* Li1 Mg1 P1 (P6̄2m): PET-OMat-S (machine-learned potential) formation energy -0.72 eV/atom
* As1 Cd2 I1 (P3m1), on the lattice of Hg2AsI: PW91 computed band gap 0.00 eV
* Ni1 Pt1 (P4/nmm): r2SCAN meta-GGA density of states within about 0.2 eV of the Fermi level 0.957 states/eV per atom, mean Fermi velocity 3.642 10⁵ m/s, spin polarisation near the Fermi level -57.10 %, largest spin moment on one atom 0.855 μB; vs experiment: Ni0.5Pt0.5 (alloy, Fm-3m): ordered moment = 0.28 μB (for Ni, magnetic diffuse neutron scattering)
* Hg2NaAlAs2 (Ibam): DFT (PBE) volume 25.6 Å³/atom
* Al1 Ga3 N4 (Imm2): PET-OMat-S (machine-learned potential) (remark: doubtful: it includes the strain energy of another functional's geometry) formation energy -0.38 eV/atom
* Al4 N5 Y1 (C2/m): r²SCAN+D3(BJ) formation energy -1.44 eV/atom
* Ag1 Al2 Mn1 (P4/mmm): PW91 density of states within about 0.2 eV of the Fermi level 0.452 states/eV per atom, mean Fermi velocity 4.311 10⁵ m/s, spin polarisation near the Fermi level -12.85 %, largest spin moment on one atom 2.061 μB
* TaGe2 (P6222), +1% uniaxial strain along [0001]: SevenNet-0 (machine-learned potential) volume 16.5 Å³/atom; vs experiment: unstrained TaGe2 (P6222): volume = 15.79 Å³/atom (diffraction)
* Al2NP (P3m1): DFT-LDA lowest optical phonon at the zone centre (negative if imaginary) 147.4 cm⁻¹
* As1 Na1 (P2₁2₁2₁): TPSS hole mass (harmonic mean over directions) 0.631 m_e
* Si11C (Cm), +4.5% shear strain between [010] and [001]: DFT (PBEsol) density of states within about 0.4 eV of the Fermi level 0.098 states/eV per atom, energy relative to the unstrained cell 6.697 meV/atom, shear stress 2.599 GPa
* CuAu-ordered GaAlAs2 (P-4m2), +2% uniaxial strain along [001], other dimensions held: DFT-LDA lowest optical phonon at the zone centre (negative if imaginary) 87.84 cm⁻¹
* tetragonal Bi₂Pd: r²SCAN+rVV10 density of states within about 0.2 eV of the Fermi level 0.413 states/eV per atom, mean Fermi velocity 8.680 10⁵ m/s
* Cl3 Hf2 P3 Pb2 (P6̄m2): PET-MAD-S 1.6 (machine-learned potential) volume 23.2 Å³/atom
* Bi4PO4I (C2/m), +1.5% biaxial strain in the (001) plane: SevenNet-l3i5 (machine-learned potential) energy relative to the unstrained cell 2.994 meV/atom, mean in-plane stress, positive in tension 1.536 GPa
* Hg4 S2 Se1 Te1 (P1), P1 order with 58% unlike pairs: PBE+D3 (remark: doubtful: it includes the strain energy of another functional's geometry) formation energy -0.19 eV/atom
* Mo3 Re1 S8 (Imm2), +1.5% uniaxial strain along [100]: PBE+D3(BJ) (remark: doubtful) density of states within about 0.4 eV of the Fermi level 0.256 states/eV per atom
* TaNb4CN4 (P3m1): DFT (PBE) formation energy -1.00 eV/atom
* B4 MgS: PW91 computed band gap 3.39 eV
* Te2 W1, 2D sheet, +1% biaxial strain in its plane: HSEsol computed smallest direct gap 1.521 eV
* Ba4 O8 Sn1 Ti1 (C2/m): WC (remark: doubtful) hole mass (harmonic mean over directions) 1.671 m_e
* Bi1 I1 (F4̄3m): PW91 density of states within about 0.2 eV of the Fermi level 1.223 states/eV per atom, mean Fermi velocity 3.591 10⁵ m/s
* Si8 Ti3 W1 (Amm2): r2SCAN meta-GGA volume 14.1 Å³/atom
* Ga4PAs3 (Pmm2): DFT (PBE) formation energy -0.36 eV/atom
* Cu1 Ni1 (Pm3̄m): DFT (PBE) (remark: doubtful) density of states within about 0.2 eV of the Fermi level 1.314 states/eV per atom
* Al1 Ga2 P3 (P3m1), +1.2% uniaxial strain along [1-100]: DFT (PBEsol) lattice constant a 3.889 Å, lattice constant c 9.426 Å, density 3.517 g/cm³, mean distance to the nearest neighbour 2.362 Å, shortest distance from Ga to its first shell of neighbours 2.356 Å, longest distance from Ga to its first shell of neighbours 2.374 Å
* Se6 Sr2 Ti1 Zr1 (P4/mmm): DFT (PBEsol) formation energy -1.36 eV/atom
* Al2 Ba1 O6 Zr1 (R32): MACE-MPA-0+D3(BJ) (machine-learned potential) volume 11.0 Å³/atom
* La1 Lu1 O3 (P2₁/m): HSE06@PBE computed band gap 5.88 eV; vs experiment: La1 Lu1 O3 (Pnma): optical gap = 5.6 eV (at an unstated temperature, on a single crystal)
* Ag1 P2 Sb1 Se6 (C2): PBE+D3(BJ) formation energy -0.12 eV/atom
* Au1 Be1 (Pm3̄m): DFT-LDA density of states within about 0.2 eV of the Fermi level 0.230 states/eV per atom, mean Fermi velocity 13.24 10⁵ m/s, shear modulus (Hill average) 55.68 GPa, Young's modulus (Hill average) 151.4 GPa, energy relative to the P213 structure 36.74 meV/atom
* Cu1 Ru2 (I4/mcm): DFT (PBE) density of states within about 0.2 eV of the Fermi level 1.103 states/eV per atom